tetragonal I$_{2}$PSbZn$_{4}$ in I$\bar{4}$2m, temperature: 300 | Boltzmann equation in PET-MAD, on a structure that the potential relaxed and DFT didn't | MLIP-BTE ⟨κ$_{lat}$⟩ at room temperature: 1.49 W/m-K | lattice contribution to the thermal conductivity at room temperature, maximum over all directions (Boltzmann transport, machine-learnt potential): 1.74 W/m-K | phonon thermal conductivity κ$_{ph}$ in the direction where it is lowest, from the Boltzmann equation with an ML potential at room temperature: 1.01 W/m-K | MLIP-based Boltzmann-transport lattice thermal conductivity anisotropy (highest/lowest direction) at room temperature: 1.72 | Tr(κ$_{L}$)/3 of the isotope-pure crystal at room temperature from the phonon Boltzmann equation with an ML interatomic potential: 1.50 W/m-K | phonon ⟨Γ/ω⟩ at room temperature (MLIP, BTE): 4.07 %
tetragonal CaHgO$_{6}$Ti$_{2}$ in I$\bar{4}$2m | Meep, on r²SCAN with the gap of HSE06 | efficiency η of a metalens zone (λ = 633 nm): 62 %
InAl3Sb4 in P-43m | r²SCAN's bands fitted to HSE06's (with spin-orbit coupling) | HSE06+SOC band gap of the bands used: 1.27 eV
orthorhombic BiGaO$_{4}$ in Cmmm | DFT (r2SCAN) | density: 8.07 g/cm^3 | energy relative to competing phases: 80 meV atom⁻¹ | cohesive energy: 4.10 eV atom⁻¹ | total DOS at the Fermi energy: 0.01 per eV per atom
rhombohedral K$_{3}$Mn$_{2}$O$_{8}$ in R$\bar{3}$m | DFT-PBEsol | bulk modulus B: 29 GPa
scheelite-type yttrium chromate(V) | DFT (r2SCAN) | bulk modulus B: 156 GPa; vs experiment: bulk modulus = 151 GPa (powder, XRD in diamond-anvil cell)
orthorhombic Au$_{2}$Zn$_{3}$ in Cmcm, wavelength: 633, thickness: 10 | r²SCAN+rVV10 | minimum plasma frequency over polarization directions: 6.60 eV | ratio of the two largest principal plasma energies (smaller/larger): 0.89 | reflectivity at 633 nm: 74 % | plasmonic figure of merit −ε′/ε″ at 633 nm: 0.96 | L*: 86 | redness (a*): 4
cubic gallium orthovanadate (GaVO$_{4}$) in F$\bar{4}$3m | DFT (r2SCAN) | magnetic moment: 0.00 μB/atom
monoclinic BLaN$_{2}$ in P2$_{1}$ | DFT (r2SCAN) | formation energy per atom: -1.52 eV atom⁻¹
tetragonal AsCuMg(001) in I$\bar{4}$c2 | DFT (r2SCAN) | surface formation energy: 0.73 J/m²
gamma-B$_{4}$NiO$_{7}$ | r²SCAN+U | bulk modulus B: 225 GPa
orthorhombic GeInP in Pmn2$_{1}$ | r²SCAN+rVV10 | bulk modulus B: 70 GPa